Calculated properties

| Formula | Space group | Case | Functional | Volume [Å³/atom] | measured |
|---|---|---|---|---|---|
| ordered MoSe1.25Te0.75 | Pm | - | SevenNet-0+D3(BJ) (machine-learned potential) | 22.0 | - |
| AlAgO2 | R-3m | - | DFT-PBE | 10.8 | AlAgO2 (P63/mmc): volume = 11.09 Å³/atom (diffraction) |
| Sn2ZnMgO6 | R3 | at p = 6 GPa | rigid-ion Morse (force field) | 10.9 | - |
| Cr5TaN6 | Cm | - | PET-OMat-S (machine-learned potential) | 8.6 | - |
| normal spinel Al2NiO4 | - | uniaxial strain ε = +0.75% along [110] | rigid-ion Morse (force field) | 9.4 | - |
| ordered ZnS0.5Te0.5 | P-4m2 | (001) biaxial strain, ε = -3% | DFT-PBEsol | 22.7 | - |
| full-Heusler AlRu2Ta | - | - | optB88-vdW | 14.8 | - |
| Hf2Zr5N7 | R-3m | -2.25% biaxial strain in the (0001) plane | SevenNet-0 (machine-learned potential) | 11.9 | - |
| TiNbSn2O6 | I4mm | - | DFT-PBEsol | 12.9 | - |
| SnTiS4 | Pc | - | DFT (LDA) | 18.5 | - |
| Ga2Li2Se3S | Cm | (001) biaxial strain, ε = +1% | PET-MAD-S 1.6 (machine-learned potential) | 22.6 | - |
| Zn2MgBe2O5 | Cm | (001) biaxial strain, ε = +1.5% | CHGNet 0.3.0 (machine-learned potential) | 10.0 | - |
| rhombohedral FeBiO3 | R3c | (0001) biaxial strain, ε = +1% | DFT-PBE | 12.9 | unstrained FeBiO3 (R3c): volume = 12.48 Å³/atom (diffraction) |
| γ-CuTi | P4/nmm | at p = 4 GPa | DFT-PBE | 14.0 | CuTi (P4/nmm) at ambient pressure: volume = 14.22 Å³/atom (diffraction) |
| Zn5MgO6 | P3m1 | - | revPBE+D3(BJ) | 12.1 | - |
| Ti2LaNaO6 | I-42m | - | DFT-PBEsol | 11.4 | - |
| Li2BiNbO6 | R3 | +1.5% uniaxial strain along [0001] | DFT-PBEsol | 11.1 | - |
| NbTaCN | Pmm2 | (010) biaxial strain, ε = -1.2% | DFT-PBE | 11.1 | - |
| Zr2SrCaO6 | Pmm2 | - | MACE-MPA-0 (machine-learned potential) | 14.9 | - |
| ZrSeTe | P63mc | - | DFT (LDA) | 26.3 | - |
| 3C-AlN | - | - | DFT-PBEsol | 10.5 | AlN (P63mc): volume = 10.43 Å³/atom (diffraction) |
| Y2Sc2InGa2N7 | Imm2 | +1% biaxial strain in the (010) plane | DFT-PBEsol | 12.0 | - |
| ordered Mg0.2Cd0.8O | Cm | at p = 2.5 GPa | DFT-PBEsol | 14.8 | - |
| NaLiSe | P4/nmm | - | PET-MAD-S 1.6+D3(BJ) (machine-learned potential) | 21.0 | - |
| Mo2WTaSe8 | Pmm2 | - | GFN1-xTB (tight binding) | 19.1 | - |
| zinc-blende GaBi | F-43m | - | PBE+D3 | 32.9 | - |
| Hf3TiO8 | Amm2 | - | PET-OMAD-S (machine-learned potential) | 10.6 | - |
| MnCoPtNi | Imma | -2% biaxial strain in the (001) plane | MACE-MPA-0 (machine-learned potential) | 12.6 | - |
| Pt6CoMn | R-3m | - | DFT-PBEsol | 14.6 | - |
| WSTe | R3m | - | PBE+D3(BJ) | 20.6 | - |
| α-V2O5 | Pmmn | at p = 1 GPa | PBE+D3(BJ) | 12.6 | V2O5 (Pmmn) at ambient pressure: volume = 12.80 Å³/atom (292 K, diffraction) |
| SnCuO2 | P4mm | - | PBE+D3(BJ) | 15.1 | - |